Computed values

Formula, Symmetry, Theory, Longitudinal wave velocity of the polycrystalline aggregate [km/s], Transverse sound velocity v_t of the polycrystalline aggregate [km/s], Debye temperature derived from elastic moduli [K], experiment
SnSi5Ge6, No. 5, GFN1-xTB (tight binding), 5.534, 2.989, 345.6, -
rock-salt CsH, No. 225, PET-OMAD-S (machine-learned potential), 2.234, 1.349, 142.0, -
NbN, Fm-3m, PET-OMAD-S (machine-learned potential), 8.242, 4.452, 675.7, "Debye temperature 363 K (calorimetric, heat capacity); NbN (hexagonal epsilon-NbN, P63/mmc): longitudinal speed of sound 8.77 km/s (ceramic, 300 K, ultrasonic interferometry), transverse speed of sound 4.91 km/s (ceramic, 300 K, ultrasonic interferometry)"
ordered Hf0.75Zr0.25N, No. 221, SevenNet-l3i5 (machine-learned potential), 5.902, 3.160, 461.4, -